DFT results

chalcopyrite ZnSiAs2, point defect Sn_{Si}, 1 in 8 by TASK => calculated largest energy gap near the Fermi level 1.894 eV, calculated gap between the highest occupied and lowest unoccupied levels 1.894 eV; vs experimental value: undoped ZnSiAs2 (I-42d): band gap 1.7 eV
Zn5S2Te3 (space group I-4m2, tetragonal), (100) face, 6.2 Å film by HSE06 (remark: doubtful: the cells may differ in a second way, such as a distortion that only some of them made, so their differences needn't come from the stated change) => film thickness measured between the outermost atomic centers 4.712 Å
Ba2ZrRuO6 (space group Fm-3m, cubic) by r2SCAN => unit-cell parameter a 8.195 Å
TiNbWN3 (space group P3m1, trigonal), neutral point defect Nb_{W}, 24-atom cell, from the pure elements by LDA (remark: doubtful: it includes the strain energy of another functional's geometry) => ΔEf -1.85 eV
CoNiCu (space group P4/nmm, tetragonal), (100) face, 3.7 Å film by HSE06 (remark: doubtful: it includes the strain energy of another functional's geometry) => surface energy σ 1.70 J/m^2
Pt5Se8Te2 (space group P-1, triclinic) by HSE06+D3(BJ) => density of states within about 0.4 eV of the Fermi energy 0.220 states/eV per atom
RhNi3 (space group I4/mmm) by HSE06 (remark: doubtful: it includes the strain energy of another functional's geometry) => enthalpy of formation -0.08 eV per atom
CoAl2 (space group P4/mmm, tetragonal), point defect Pb_{Al}, 1 in 16 by r2SCAN => density of states within about 0.4 eV of the Fermi energy 0.439 states/eV per atom
α-V2O5, point defect Sc_{V}, 1 in 8 by r2SCAN+D3(BJ)-ATM => calculated largest energy gap near the Fermi level 1.200 eV, calculated gap between the highest occupied and lowest unoccupied levels 1.200 eV; vs experimental value: undoped V2O5 (layered bulk V2O5, Pmmn): optical gap 2.35 eV (optical measurement from earlier literature)
MgSc5Ni4 (space group P4/mmm), (110) surface, 8.9 Å film by r2SCAN => surface energy σ 1.32 J/m^2
CoCuInBi (space group Pmc21, orthorhombic) by PBEsol => volume 17.6 Å³/atom
Mn6Fe4CoGe (space group Amm2, orthorhombic) by PET-OMat-S (machine-learned potential) => polycrystalline transverse sound velocity 3.122 km s⁻¹, elastic-constant Debye temperature TD 457.8 K
W2Mo (space group I4/mmm, tetragonal), (001) face, 9.4 Å film by LDA => density of states within about 0.2 eV of the Fermi energy 1.094 states/eV per atom
Rb2Mn3O4 (space group P-1, triclinic), point defect Al_{Mn} (site 2 of 2), 1 in 12 by HSEsol (remark: not the ground state) => calculated largest energy gap near the Fermi level 0.657 eV, calculated gap between the highest occupied and lowest unoccupied levels 0.437 eV, total magnetization of the cell 54 μ_B, maximum spin magnetic moment on a single atom 4.206 μ_B
Cs2InCrI6 (space group Fm-3m, cubic), neutral point defect V_{In}, 40-atom cell by r2SCAN+rVV10 (remark: not the ground state; doubtful: the moment doesn't fit the electron count, so bands are partly filled on this k-mesh) => calculated largest energy gap near the Fermi level 0.245 eV, calculated gap between the highest occupied and lowest unoccupied levels 0.000 eV
TiPt4Se5Te5 (space group P3m1, trigonal), neutral point defect V_{Te} (site 3 of 5), 45-atom cell by HISS => maximum spin magnetic moment on a single atom 0.090 μ_B